Calculations on cubic NiSi<sub>2</sub> (space group Fm-3m) ([001] axis strained uniaxially by -2.4%) with GFN1-xTB (tight binding) (remark: without LO-TO splitting) yield a highest optical phonon frequency at Γ of 225 1/cm. With EAM (force field), we obtain for orthorhombic WTi (space group Cmmm) (under biaxial strain of -2% in the (001) plane) a lowest q = 0 optical phonon frequency ν<sub>opt</sub> (minus sign if imaginary) of 101.8 1/cm. Calculations on B4N3P (space group Cm) (+1.5% biaxial strain in the (001) plane, other dimensions held) with optB88-vdW yield a harmonic mean of the directional hole effective masses of 0.383 m0. With PET-OMat-S (machine-learned potential), we obtain for trigonal SnCuAg<sub>2</sub> (space group P3m1) a G<sub>H</sub> of 9.56 GPa, an E<sub>Hill</sub> of 27.50 GPa, an elastic constant C<sub>11</sub> of 83.51 GPa, an elastic constant C<sub>12</sub> of 73.36 GPa, an elastic constant C<sub>13</sub> of 60.67 GPa and an elastic constant C<sub>33</sub> of 121.3 GPa. With MACE-MPA-0 (machine-learned potential), we obtain for tetragonal Rb<sub>2</sub>SiBrI<sub>5</sub> (space group I4mm) a formation enthalpy of -0.99 eV/atom. Calculations on monoclinic NiAg<sub>2</sub>PtSi<sub>4</sub> (space group Pm) with DFT-PBE yield a V/N of 16.8 Å^3/atom. Calculations on orthorhombic RuB<sub>2</sub> (space group Pmmn) with DFT-PBE yield a V/N of 9.1 Å^3/atom. Experiment gives it a volume of 8.97 Å³/atom (diffraction). Calculations on MoSeTe (space group R3m) with LDA (VWN) yield a conduction-band effective mass of 0.53 m0. With DFT-PBE, we obtain for trigonal Ge<sub>5</sub>Si (space group P3m1) (under biaxial strain of +1.5% in the (11-20) plane) a lowest q = 0 optical phonon frequency ν<sub>opt</sub> (minus sign if imaginary) of 57.22 1/cm. With EAM (force field), we obtain for tetragonal CuCoTi<sub>2</sub> (space group P4/mmm) ([100] axis strained uniaxially by -1%) a V/N of 14.4 Å^3/atom. With DFT-r2SCAN, we obtain for hexagonal Ca<sub>3</sub>SiTe (space group P-6m2) a formation enthalpy of -0.91 eV/atom. Calculations on cubic TlBr (space group Pm-3m) (cell parameters taken from TlCl) with DFT (LDA) yield a conduction-band effective mass of 0.23 m0. Experiment gives unstrained TlBr (phase not stated) an electron mass of 0.525 m_e (polaron mass, at 5 K or lower, cyclotron resonance).